DFT results

Crystal & Space group & observed & Theory & Remark & Result \\
\hline
CsSnI$_3$ & #62 & volume 43.59 Å³/atom (300 K, diffraction) & r2SCAN+rVV10 & - & mean atomic volume 47.5 A^3/atom \\
filled skutterudite Fe4P12Sm & - & - & DFT (r2SCAN) & 4f moments left out & total magnetic moment per atom 0.00 μ_B/atom \\
Ba$_2$GaSn$_3$H & #156 & - & DFT (r2SCAN) & - & mean atomic volume 29.3 A^3/atom \\
beta-B2O3 & Cmc21 & - & G0W0@r2SCAN & - & computed difference between the direct and fundamental G0W0 band gaps without excitonic effects 0.27 eV \\
MnZnGe & #62 & - & DFT (r2SCAN) & - & heat of formation -0.01 eV atom⁻¹ \\
Ag$_2$SnSe$_3$ & #36 & - & r2SCAN+rVV10 & - & heat of formation -0.25 eV atom⁻¹ \\
V$_3$NF$_5$ & #31 & - & DFT (r2SCAN) & - & energy change from FM to the most stable non-FM ordering -5 meV per magnetic atom \\
PaO$_2$F & #166 & - & DD-r2SCANH with spin-orbit coupling & - & lowest direct band-to-band transition energy minus band gap in DD-r2SCANH 0.17 eV \\
Pd$_6$Sn$_2$B & #225 & - & a learned potential, on a structure that the potential relaxed and DFT didn't & - & V$_{MLIP}$ (MLIP-relaxed geometry, not DFT-relaxed) 14.91 A^3/atom; ΔE$_f$ with both energy and relaxation from an ML potential instead of DFT -0.496 eV atom⁻¹; MLIP energy above competing phases (MLIP-relaxed structure, no DFT relaxation) 26 meV/atom \\
TaO$_2$I & #63 & - & DFT (r2SCAN) & - & heat of formation -2.35 eV atom⁻¹ \\
CaICl & #156 & - & r2SCAN+rVV10 & - & heat of formation -2.29 eV atom⁻¹ \\
Ba$_3$Al$_2$Si$_3$ & #190 & - & DFT (r2SCAN) & - & total magnetic moment per atom 0.00 μ_B/atom \\
CaLuPd$_6$Ge & #11 & - & DFT (PBEsol) & - & density ρ 9.94 g/cc; DOS at the Fermi level 0.27 per eV per atom \\
TaTe$_4$ & #124 & TaTe4 (P4cc): volume 28.89 Å³/atom (diffraction) & DFT (r2SCAN) & - & mean atomic volume 30.3 A^3/atom \\
Bi$_8$B$_{27}$O$_{36}$F$_9$ & #1 & - & r2SCAN+rVV10 & - & shear modulus μ 28 GPa; elastic modulus (E) 68 GPa \\
Ca$_3$SnN & #221 & - & DFT (PBE) & - & density ρ 3.56 g/cc; formation energy ΔE$_{cp}$ relative to the most competing phases -89 meV/atom; E$_{coh}$ 3.64 eV atom⁻¹; DOS at the Fermi level 0.86 per eV per atom \\